First-principles data

orthorhombic Nb6MoMn (space group Cmmm) | MACE-MPA-0 (machine-learned potential) | V/N: 17 Å³ per atom
rhombohedral lead metastannate (PbSnO3) (space group R-3) | MACE-MPA-0 (machine-learned potential) (remark: doubtful: it relaxed to a cell whose proportions differ from the given one's by over 8%) | V/N: 19 Å³ per atom [measured: PbSnO3 (Fd-3m): volume 15.39 Å³/atom (diffraction)]
tetragonal Co3GaAl2 (space group P4/mmm) | SevenNet-0 (machine-learned potential) | V/N: 12 Å³ per atom
hcp copper | r²SCAN | V/N: 11 Å³ per atom [measured: Cu (Fm-3m): volume 11.49 Å³/atom (180 K, diffraction)]
TaSn (space group F-43m) | DFT-LDA | V/N: 29 Å³ per atom
rhombohedral CdSnSe (space group R3m) | GGA-PBEsol | V/N: 30 Å³ per atom
monoclinic CrBi4Te7 (space group C2/m), under biaxial strain of -1.6% in the (010) plane | r²SCAN | V/N: 33 Å³ per atom
tetragonal CdZrN2 (space group I41/amd), +1.5% strain applied along the [001] axis | GGA-PBEsol | V/N: 13 Å³ per atom
ε-tellurium tetraiodide | SevenNet-0+D3(BJ) (machine-learned potential) | V/N: 41 Å³ per atom
trigonal carbon diselenide (CSe2) (space group P-3m1) | r2SCAN+rVV10 | V/N: 17 Å³ per atom
tetragonal In4SbSe3 (space group I4/mmm) | GGA-PBEsol | V/N: 25 Å³ per atom
monoclinic Hf2S3 (space group C2/m) | WC | V/N: 19 Å³ per atom
rhombohedral Nb2V2C3N (space group R-3m) | r2SCAN+SOC | V/N: 10 Å³ per atom
Zr2TaS5Te (space group Cm), +1% biaxial strain in the (001) plane | HSE06+D3(BJ) | V/N: 22 Å³ per atom
tetragonal TiAuIn2 (space group P4/mmm) | MACE-MPA-0 (machine-learned potential) | V/N: 20 Å³ per atom
monoclinic In2Ga2P3Sb (space group Cm) | GGA-PBEsol | V/N: 25 Å³ per atom
tetragonal carbon dioxide (CO2) (space group P42/mnm), P = 1.5 GPa | SevenNet-0+D3(BJ) (machine-learned potential) (remark: doubtful: it relaxed to a cell whose proportions differ from the given one's by over 8%) | V/N: 13 Å³ per atom [measured: CO2 (Pa-3) at ambient pressure: volume 14.82 Å³/atom (150 K, diffraction)]
monoclinic C4H7I2NTe2 (space group Cc) | r²SCAN | V/N: 18 Å³ per atom
cubic Tl2WBr6 (space group Fm-3m) | GGA-PBEsol | V/N: 29 Å³ per atom
cubic CaSiO3 perovskite (space group Pm-3m), -0.75% biaxial strain in the (001) plane | GGA-PBEsol | V/N: 9 Å³ per atom [measured: unstrained CaSiO3 (P-1): volume 13.23 Å³/atom (diffraction)]
tetragonal Pb4HgTe5 (space group I4/mmm), under biaxial strain of -1% in the (001) plane | GGA-PBEsol | V/N: 32 Å³ per atom
ZnSe (space group R3m), +1% biaxial strain in the (0001) plane | PET-OMat-S (machine-learned potential) | V/N: 24 Å³ per atom [measured: unstrained ZnSe (F-43m): volume 22.76 Å³/atom (diffraction)]
tetragonal LaMnAl6 (space group P4/mmm), ↑↓↑↓ spin stacking of (110) planes | r²SCAN | V/N: 20 Å³ per atom
monoclinic Cd2Zn4S2TeSe3 (space group Cm), -2% strain applied along the [001] axis | GGA-PBEsol | V/N: 24 Å³ per atom